{"compound": "Y₃AgCd₃Ga₂", "space_group": "P6̄2m", "method": "r2SCAN", "mean atoms-in-molecules (AIM) charge on Y [e]": 1.61, "mean atoms-in-molecules (AIM) charge on Ag [e]": -0.89, "mean atoms-in-molecules (AIM) charge on Cd [e]": -0.42, "mean atoms-in-molecules (AIM) charge on Ga [e]": -1.34}
{"compound": "Co₂MnGe", "space_group": "P4/mmm", "method": "r2SCAN", "formation energy per atom [eV per atom]": -0.2, "lab value": "Co2MnGe (Fm-3m): formation enthalpy = -127 kJ/mol (give or take 0.031, at 298 K, by direct synthesis calorimetry)"}
{"compound": "Zn₆Ga₈Al", "space_group": "P3̄1m", "method": "r2SCAN", "Zn 3d contribution to N(EF) in states per eV per Zn atom": 0.014, "Ga 4s contribution to N(EF) in states per eV per Ga atom": 0.10, "Ga 4p contribution to N(EF) in states per eV per Ga atom": 0.33, "Al 3p contribution to N(EF) in states per eV per Al atom": 0.30}
{"compound": "Tl₂ZnGeTe₄", "space_group": "I4̄2m", "method": "r²SCAN + SOC", "spin-splitting energy ΔE (VB) [meV]": 0.00, "spin-splitting energy ΔE (CB) [meV]": 4}
{"compound": "Ba2CaAlSi2", "space_group": "Ibam", "method": "r2SCAN", "Ba magnetic moment [Bohr magnetons]": 0.08, "Ca magnetic moment [Bohr magnetons]": 0.04}
{"compound": "KHF", "space_group": "C2/m", "method": "r²SCAN+rVV10", "mean Bader atomic volume of potassium [Å^3]": 19.8, "mean Bader atomic volume of hydrogen [Å^3]": 9.0, "mean Bader atomic volume of fluorine [Å^3]": 18.0}
{"compound": "Ta₅Nb₄Au", "space_group": "P4/mmm", "method": "r2SCAN", "DOS at the Fermi level (SOC included) [per eV per atom]": 1.00}
{"compound": "Zr₄TiZn₇", "space_group": "P1̄", "method": "r2SCAN", "magnetic moment [Bohr magnetons per atom]": 0.0}